At the RPBE level, a (1 1 1)-oriented bcc elemental iron surface (t<sub>film</sub> = 5.6 Å) shows a magnetization M of 2.40 Bohr magnetons per atom. According to DFT (PBE), rhombohedral NiTiCl<sub>6</sub> [R3, #146] has a magnetization M of 0.25 Bohr magnetons per atom. At the DFT (PBEsol) level, a (100) thin film of LaMnAs (~8 Å thick, indexed on the ordered crystal's axes, outermost La replaced by Y) shows a magnetization M of 0.51 Bohr magnetons per atom. According to DFT (PBE), a (11-20)-oriented rhombohedral IrCo surface [R-3m, #166] (t<sub>film</sub> = 9.2 Å) has a magnetization M of 0.87 Bohr magnetons per atom. At the DFT (PBE) level, orthorhombic copper manganese tin sulfide (Cu<sub>2</sub>MnSnS<sub>4</sub>) [Fmm2, #42] shows a magnetization M of 0.61 Bohr magnetons per atom. Experimentally, Cu2MnSnS4 (I-42m) has a saturation moment per atom of 0.5875 μB (in a saturating field, 1.4 K, vibrating-sample magnetometry). At the DFT (PBEsol) level, a (0001)-oriented hexagonal ReFe<sub>3</sub> surface [P6<sub>3</sub>/mmc, #194] (t<sub>film</sub> = 6.1 Å) (remark: doubtful) shows a magnetization M of 0.95 Bohr magnetons per atom. According to DFT (LDA), an isolated sheet of rhombohedral MnTiSe<sub>3</sub> [R3m, #160] (1 layer thick) (remark: not the ground state) has a magnetization M of 0.93 Bohr magnetons per atom. At the DFT (PBE) level, cubic Mn<sub>3</sub>Ga [Fm-3m, #225] (remark: not the ground state) shows a magnetization M of 0.82 Bohr magnetons per atom. In the lab, Mn3Ga (cubic D0_3, Fm-3m) shows a saturation moment per atom of 0.133 μB (film, 300 K, on V-buffered MgO, possible atomic disorder). At the rVV10 level, an isolated sheet of monoclinic Fe<sub>2</sub>P<sub>2</sub>S<sub>3</sub>Se<sub>3</sub> [Cm, #8] (2-layer) shows a magnetization M of 0.76 Bohr magnetons per atom. At the DFT (r2SCAN) level, hexagonal GdNi<sub>5</sub> [P6/mmm, #191] shows a magnetization M of 1.47 Bohr magnetons per atom. Experiment gives it a saturation moment per atom of 1.033 μB. At the DFT (PBE) level, the (110) surface of CrS2 [I-42d] (9.0 Å film) shows a magnetization M of 0.67 Bohr magnetons per atom. At the DFT (PBEsol) level, a (1 1 0)-oriented orthorhombic FePtNi<sub>2</sub> surface [Imma, #74] (t<sub>film</sub> = 6.3 Å) shows a magnetization M of 1.19 Bohr magnetons per atom. At the PW91 level, a (1 1 0)-oriented B2 iron rhodium surface [Pm-3m, #221] (t<sub>film</sub> = 8.4 Å) shows a magnetization M of 2.11 Bohr magnetons per atom. According to DFT (LDA), hcp Ni [P63/mmc] has a magnetization M of 0.66 Bohr magnetons per atom. Measurements on Ni (phase not stated) find a saturation moment per atom of 0.62 μB (total moment, spin plus orbital). According to PW91, the (11-20) surface of Fe2SeTe [P-6m2] (3.9 Å film) has a magnetization M of 1.09 Bohr magnetons per atom. At the DFT (PBE) level, a (0 1 0)-oriented monoclinic CoFe surface [P2<sub>1</sub>/m, #11] (t<sub>film</sub> = 16.0 Å) shows a magnetization M of 2.25 Bohr magnetons per atom. At the WC level, Fe2CoPd [P4/mmm] shows a magnetization M of 1.95 Bohr magnetons per atom. According to PBE+D3(BJ), an isolated sheet of monoclinic VSnSe<sub>4</sub> [P2/m, #10] (1 layer thick) (remark: doubtful) has a magnetization M of 0.16 Bohr magnetons per atom. At the DFT (r2SCAN) level, monoclinic BaSrSbVO<sub>6</sub> [Pm, #6] shows a magnetization M of 0.07 Bohr magnetons per atom. According to DFT (PBEsol), a (1 1 0)-oriented tetragonal Fe<sub>3</sub>Co<sub>2</sub>Ni surface [P4/mmm, #123] (t<sub>film</sub> = 6.0 Å) has a magnetization M of 2.09 Bohr magnetons per atom. According to DFT (PBE), Co [Fd-3m] has a magnetization M of 1.73 Bohr magnetons per atom. As measured, Co (close-packed) has a saturation moment per atom of 1.7 μB. At the DFT (PBEsol) level, a (0 1 0)-oriented rhombohedral CdCrTe<sub>2</sub> surface [R3m, #160] (t<sub>film</sub> = 6.7 Å) shows a magnetization M of 1.00 Bohr magnetons per atom. According to DFT (PBEsol), L10 iron platinum [P4/mmm, #123] has a magnetization M of 1.62 Bohr magnetons per atom. In the lab, FePt (P4/mmm) shows a net moment of 1.7 μB/atom. According to vdW-DF2, rhombohedral chromic bromide has a magnetization M of 0.75 Bohr magnetons per atom. As measured, it has a saturation moment per atom of 0.75 μB (extrapolated to 0 K).